Simulation summary

| crystal | space group | case | expt. | method | remark | result |
|---|---|---|---|---|---|---|
| Cd2LuPt | Cmcm | on the lattice of Cd2LaPt | - | PBEsol | - | calculated band gap 0.0 eV |
| Co2PtNi3 | P3m1 | -3.6% biaxial strain in the (0001) plane, other dimensions held | - | EAM (force field) | - | energy relative to the unstrained cell 44.84 meV/atom; mean in-plane stress, positive in tension -18.93 GPa |
| TaRh | P21/m | - | - | r2SCAN-L | doubtful: it includes the strain energy of another functional's geometry | energy of formation -0.4 eV per atom |
| Na<sub>2</sub>AlBO<sub>4</sub> | I-4 | - | - | vdW-DF2 | - | energy of formation -2.7 eV per atom |
| C20H12Cl2N4O4 | Cc | - | - | SevenNet-l3i5+D3(BJ) (machine-learned potential) | - | volume 10 Å³ per atom |
| indium bismuth telluride In<sub>5</sub>BiTe<sub>9</sub> | Cm | - | - | r2SCAN+D3(BJ) | - | lattice constant a 7.526 Å; lattice constant b 12.71 Å; lattice constant c 10.46 Å; density 6.589 g/cm³; mean distance to the nearest neighbour 2.902 Å; β of the conventional cell 103.4 ° |
| Sr<sub>2</sub>CoZnO<sub>2</sub>S<sub>2</sub> | P3m1 | - | - | PBEsol | - | net moment 0.4 μB per atom |
| C<sub>6</sub>Cl<sub>2</sub>N<sub>2</sub>S<sub>4</sub> | P2<sub>1</sub>/c | +1.2% biaxial strain parallel to (001) | - | HSE06+D3 | - | mean electron mass 1.78 electron masses |
| MnCo2Al | Fm-3m | -1.6% biaxial strain in the (110) plane | unstrained MnCo2Al (Fm-3m): saturation moment per atom = 0.99 μB (polycrystal, 5 K, SQUID magnetometry) | PBEsol | - | net moment 1.0 μB per atom |
| CO2 | Pa-3 | - | - | HLE17 | - | mean electron mass 0.83 electron masses |
| BaPdZn3 | Pm-3m | at 6 GPa | - | PBEsol | - | density of states within about 0.2 eV of the Fermi level 0.519 states/eV per atom |
| Fe9Ge | C2/m | no spin | - | r2SCAN | doubtful: it includes the strain energy of another functional's geometry | energy relative to the ferromagnetic start 807.5 meV per Fe atom |
| ordered Cd<sub>0.4</sub>Zn<sub>0.6</sub>Te | I-4m2 | - | - | PBEsol | - | elastic constant C13 38.54 GPa; elastic constant C33 64.06 GPa; elastic constant C44 25.43 GPa; Poisson's ratio (Hill average) 0.320; longitudinal speed of sound in a polycrystal 3.523 km/s; transverse speed of sound in a polycrystal 1.813 km/s |
| cesium magnesium arsenide Cs<sub>4</sub>MgAs<sub>2</sub> | R-3m | - | - | HSE06 | - | volume 49 Å³ per atom |
| samarium cobalt silicide SmCoSi | P4/nmm | - | - | PBEsol+SOC | - | density of states within about 0.2 eV of the Fermi level 3.196 states/eV per atom; largest spin moment on one atom 5.435 μB; largest orbital moment on one atom, in size 1.700 μB |
| Cu<sub>4</sub>In<sub>3</sub>Bi intermetallic | C2/c | - | - | HSE06 | - | calculated band gap 0.0 eV |